Computed values

The (111) face of vacancy-ordered double perovskite Rb2TeCl6 (Fm-3m) (12.2 Å film) was studied in HSE06@PBE, where its CBM depth below vacuum equals 3.20 eV.
WMo (Cmmm) was studied in LDA, where its near-Fermi-level density of states (DOS, window half-width ≈ 0.2 eV) equals 0.578 states/eV per atom.
ordered HgTe0.5Se0.5 (P-4m2) was studied in PBE+D3(BJ), where its highest Γ-point phonon frequency of the simulation cell equals 158.3 1/cm.
ordered Sn0.125Si0.875C (Cm) was studied in SevenNet-l3i5+D3(BJ) (machine-learned potential), where its polycrystalline shear modulus in the Voigt-Reuss-Hill approximation equals 118.8 GPa, its Young's modulus (Voigt–Reuss–Hill average) equals 299.1 GPa, its Poisson's ratio (Voigt–Reuss–Hill average) equals 0.259 and its empirical-model Hv equals 17.94 GPa.
A titanium atom occupying an antimony lattice site (site 1 of 2) in hexagonal GeSb4Te7 (P-3m1) (25% Ti) was studied in HSEsol (remark: doubtful: the step to a band edge, which was taken from another method's bands, may not hold here), where its calculated maximum bandgap in the neighbourhood of the Fermi energy equals 0.328 eV and its calculated ε(lowest unoccupied) − ε(highest occupied) equals 0.328 eV. Experiment gives GeSb4Te7 (amorphous) an optical gap of 0.5 eV (film, optical transmission).
The (010) face of FeNiB2 (Amm2) (7.3 Å film) was studied in PBE, where its near-Fermi-level density of states (DOS, window half-width ≈ 0.2 eV) equals 0.552 states/eV per atom, its spin polarization near the Fermi level equals -14.86 % and its max. atomic spin moment m_s equals 2.116 Bohr magnetons.
zinc-blende AlAs (F-43m) was studied in PBEsol, where its formation energy from the elements equals -0.43 eV/atom. In experiments on AlAs (F-43m), the formation enthalpy is -120 kJ/mol (298 K, thermochemical tables).
The (110) face of B2 CoTi (Pm-3m) (4.2 Å film) was studied in SevenNet-0 (machine-learned potential), where its surface formation energy equals 1.45 J/m2.
Within PBE, RbLaCl4 (R-3m) is found to have a volume per atom of 32.6 Å³/atom.
Sc2O2Se (I4/mmm) was studied in HSEsol, where its calculated maximum bandgap in the neighbourhood of the Fermi energy equals 1.886 eV and its calculated ε(lowest unoccupied) − ε(highest occupied) equals 1.886 eV.
Within PBE, Al4P3As (R3m) is found to have a harmonic average of the effective mass of holes over crystal directions of 0.334 m_e, a polycrystalline shear modulus in the Voigt-Reuss-Hill approximation of 45.19 GPa, a Young's modulus (Voigt–Reuss–Hill average) of 113.8 GPa, a C11 of 147.3 GPa and a C12 of 48.78 GPa.
A magnesium atom occupying an indium lattice site (next to 1 In and 3 S) in In2Ga2STe3 (P3m1) (12.5% Mg) was studied in rev-vdW-DF2 (remark: doubtful: the moment doesn't fit the electron count, so bands are partly filled on this k-mesh), where its total magnetic moment per cell equals 0.557 Bohr magnetons and its max. atomic spin moment m_s equals 0.025 Bohr magnetons.
The (100) face of tetragonal SrHfO3 (I4/mcm) (5.7 Å film) was studied in PBEsol, where its surface formation energy equals 1.17 J/m2.
Within PBE, the (100) face of ordered AgBr0.5I0.5 (C2/m) (12.8 Å film) (remark: doubtful: the cells may differ in a second way, such as a distortion that only some of them made, so their differences needn't come from the stated change) is found to have a calculated bandgap energy of 1.13 eV.
Zn3SeS2 (Imm2) was studied in PET-OMAD-S+D3(BJ) (machine-learned potential), where its formation energy from the elements equals -0.78 eV/atom.
Zn2Cd2SSeTe2 (Pmm2) was studied in PBE, where its v_t (polycrystal) equals 1.881 km/s and its θ_D^el equals 205.1 K.